DFT results

According to SevenNet-0 (machine-learned potential), Ga2PSb (P-4m2) (on the lattice of In2PSb) has a Voigt–Reuss–Hill shear modulus of 13.86 GPa, an aggregate Young's modulus Y (VRH) of 27.24 GPa, a c11 of 28.51 GPa, a c12 of 1.08 GPa, a c13 of -0.45 GPa and a c33 of 22.38 GPa.
According to PW91, tetragonal Be12Ni (I4/mmm, tetragonal) (remark: doubtful) has a minimum optical phonon frequency ω_min at the Γ point (imaginary modes negative) of 244.7 cm^-1.
According to PET-MAD-S 1.6 (machine-learned potential), cubic MoRu2 (Fd-3m, cubic) has a cell volume per atom of 14.8 A^3/atom.
At the PBE0@PBE level, rhombohedral SrMgSeTe (R3m, rhombohedral) shows a calculated E_g of 3.19 eV.
At the DFT (PBE) level, orthorhombic Ti2NbVO8 (Cmm2, orthorhombic) (+3.6% strain applied along the [010] axis) (remark: doubtful: the average over energy may be far from the value at the Fermi level itself, and can even change the other way) shows a density of electronic states g(E) within roughly 0.4 eV on either side of the Fermi level of 0.350 states/eV per atom and a spin polarization ratio near the Fermi energy of 85.42 %.
As measured, FeCoNi (alloy, Fm-3m) has a bulk modulus of 177 GPa (from single-crystal sound velocities). At the SevenNet-l3i5 (machine-learned potential) level, orthorhombic FeCoNi (Imm2, orthorhombic) shows a compression modulus of 219 GPa.
Measurements on CuAlSe2 (chalcopyrite, I-42d) find a density of 4.7 g/cm³. At the rev-vdW-DF2 level, orthorhombic copper aluminum diselenide (Amm2, orthorhombic) shows a crystal density of 5.061 g/cc, an avg. NN distance r_NN of 2.500 angstrom, a lattice parameter a of 3.543 angstrom, a length of lattice vector b of 3.541 angstrom, a length of lattice vector c of 12.99 angstrom and a Se-site bond length averaged over the 5 nearest neighbours of 2.581 angstrom.
At the DFT (LDA) level, tetragonal ordered Si0.5Ge0.25Sn0.25 (P-4m2, tetragonal) ((001) biaxial strain, ε = +1%) (remark: without LO-TO splitting) shows an ω_max(Γ) of 374 cm^-1.
At the WC level, trigonal NbSiC2 (P3m1, trigonal) ((0001) biaxial strain, ε = +1%) shows a density of electronic states g(E) within roughly 0.2 eV on either side of the Fermi level of 0.348 states/eV per atom.
According to DFT (PBEsol), a two-dimensional structure of ordered In0.5Ga0.5Te has a lattice parameter a of 4.153 angstrom, an avg. NN distance r_NN of 2.673 angstrom and a thickness d from the bottommost to the topmost atom of 5.285 angstrom.
When unstrained Cs2PtCl6 (Fm-3m) is measured, the volume is 29.35 Å³/atom (diffraction). According to DFT (PBEsol), vacancy-ordered double perovskite cesium hexachloroplatinate (+1% strain applied along the [111] axis) has a cell volume per atom of 29.6 A^3/atom.
According to DFT (PBE), monoclinic CoFe (C2/m, monoclinic) (+3% strain applied along the [010] axis) has a distance from cobalt to the furthest atom in its first coordination sphere of 2.491 angstrom and a ⟨ε_⊥⟩ of -0.779 %.
Measurements on SiC (α, P63mc) find an electron mass of 0.6 m_e (averaged effective mass). At the DFT (PBEsol) level, 24R-silicon carbide shows a m_e* of 0.45 m_e.
According to MACE-MPA-0 (machine-learned potential), monoclinic ordered Hf0.25Ti0.75Si (P21/m, monoclinic) (-0.75% strain applied along the [100] axis) has an energy relative to the unstrained structure of 0.699 meV/atom and an axial stress under uniaxial loading (tensile positive) of -1.933 GPa.
According to WC, CsCl-type LiAu (Pm-3m) has a density of electronic states g(E) within roughly 0.2 eV on either side of the Fermi level of 0.239 states/eV per atom and an average v_F of 11.10 10⁵ m/s.
At the DFT (PBEsol) level, GeSi7 (P-43m) shows a cell volume per atom of 20.3 A^3/atom.
At the DFT (r2SCAN) level, rhombohedral ZrVC2 (R-3m, rhombohedral) shows a density of electronic states g(E) within roughly 0.2 eV on either side of the Fermi level of 0.437 states/eV per atom and an average v_F of 4.145 10⁵ m/s.
According to PET-MAD-S 1.6 (machine-learned potential), monoclinic ordered Ge0.2Si0.8C (Cm, monoclinic) (remark: without LO-TO splitting) has an ω_max(Γ) of 852 cm^-1.
At the DFT (r2SCAN) level, rhombohedral AuInTeSe (R3m, rhombohedral) shows a calculated E_g of 0.00 eV.
According to r2SCAN+rVV10, tetragonal Sr3CuFe2O6 (P4/mmm, tetragonal) has a density of electronic states g(E) within roughly 0.4 eV on either side of the Fermi level of 0.155 states/eV per atom, a spin polarization ratio near the Fermi energy of -24.36 % and a largest on-site spin moment of 3.252 Bohr magnetons.
At the DFT (PBE) level, CuMnO2 (P-1) (+1.5% uniaxial strain along [001]) shows a distance from copper to the furthest atom in its first coordination sphere of 1.857 angstrom and a ⟨ε_⊥⟩ of -0.669 %.
In the lab, Pr2NiO4 (Cmce) shows a volume of 13.16 Å³/atom (diffraction). At the DFT (PBEsol) level, tetragonal Pr2NiO4 (I4/mmm, tetragonal) shows a cell volume per atom of 12.5 A^3/atom.
As measured, Al2O3 (Pna21) has a formation enthalpy of -1662.3 kJ/mol (κ, 298.15 K). According to LAK, orthorhombic alumina (Pna21, orthorhombic) (remark: doubtful: it includes the strain energy of another functional's geometry) has a ΔH_f of -3.32 eV atom⁻¹.
In experiments on Ta0.5Hf0.5C (alloy, rock salt, Fm-3m), the density is 13.6 g/cm³ (X-ray diffraction). According to DFT (r2SCAN), tetragonal HfTaC2 (P4/mmm, tetragonal) has a crystal density of 13.59 g/cc, an avg. NN distance r_NN of 2.267 angstrom, a lattice parameter a of 3.215 angstrom, a length of lattice vector c of 4.534 angstrom and a Ta-site bond length averaged over the 6 nearest neighbours of 2.271 angstrom.